DFT (LDA) predicts that ordered GaTe0.5Se0.5 (space group P-3m1) (P-3m1 order with 17% unlike pairs) has a volume of 26.2 Å³/atom.
DFT-PBEsol predicts that Fe2PtPdNi4 (space group Pmm2) has a volume of 11.9 Å³/atom.
DFT-PBEsol predicts that Ge5Si8C (space group R3m) has a volume of 19.6 Å³/atom.
rVV10 gives Xe (space group P63/mmc) (at 8 GPa) a volume of 36.8 Å³/atom.
As measured, CB4Cl6O (R3m) at ambient pressure has a volume of 22.69 Å³/atom (292 K, diffraction). PET-OMat-S+D3(BJ) (machine-learned potential) predicts that CB4Cl6O (space group R3m) (at 1.5 GPa) has a volume of 19.3 Å³/atom.
DFT-HSE06 predicts that GaAl2P3 (space group Cc) (-2% uniaxial strain along [100]) has a volume of 20.2 Å³/atom.
GFN1-xTB (tight binding) gives Ga3AlBAs5 (space group R3m) a volume of 21.3 Å³/atom.
DFT-r2SCAN gives AuSbTe2 (space group Amm2) a volume of 27.1 Å³/atom.
AM05 gives AgCd2InSe4 (space group Cm) a volume of 28.0 Å³/atom.
DFT-PBEsol predicts that ordered Hf2.5Zr0.5N (space group C2) has a volume of 17.0 Å³/atom.
DFT-PBEsol predicts that Ca6SnSiNF (space group F-43m) has a volume of 21.9 Å³/atom.
PET-OMAD-S (machine-learned potential) gives Sr2Ca2Sb2S (space group I4/mmm) a volume of 31.9 Å³/atom.
DFT-r2SCAN predicts that ZnGaAsS (space group R3m) (+0.8% biaxial strain in the (0001) plane) has a volume of 21.5 Å³/atom.
Experimentally, TaRu (Pm-3m) at ambient pressure has a volume of 16.19 Å³/atom (diffraction). DFT-r2SCAN predicts that B2 TaRu (space group Pm-3m) (at 3 GPa) has a volume of 15.6 Å³/atom.
CHGNet 0.3.0 (machine-learned potential) gives MnP-type MoAs (space group Pnma) (-2% biaxial strain in the (001) plane) a volume of 16.3 Å³/atom.
DFT-r2SCAN gives Ti2VPtN (space group P4/mmm) a volume of 13.1 Å³/atom.